First-principles data

Q: What does PET-OMat-S (machine-learned potential) give for In2LiPS2 (I-4m2)?
A: The c44 is 27.01 GPa, the isotropic Poisson ratio (VRH) is 0.280, the longitudinal sound velocity vl (polycrystalline) is 4.331 km s⁻¹, the polycrystalline transverse sound velocity is 2.394 km s⁻¹ and the elastic-constant Debye temperature TD is 273.9 K.

Task: estimate the GGA-PBEsol result for GeLaNO2 (Imma) (remark: doubtful).
Answer: direction-averaged hole mass mh (harmonic mean) 0.837 m_e

Task: estimate the r²SCAN result for Ti2TaNbCu8 (C2/m) (-1% biaxial strain in the (010) plane).
Answer: N(E) within ~0.4 eV of EF 0.427 states/eV per atom, ΔE vs. the undeformed cell 3.039 meV/atom and average of the two in-plane principal stresses (tension taken as positive) -3.723 GPa

Task: estimate the HSE result for ordered In0.2Al0.8N (R3m).
Answer: calculated bandgap 2.5 eV
In the lab, In0.2Al0.8N (alloy, P63mc) shows a band gap of 4.24 eV (film, along c, 300 K, spectroscopic ellipsometry).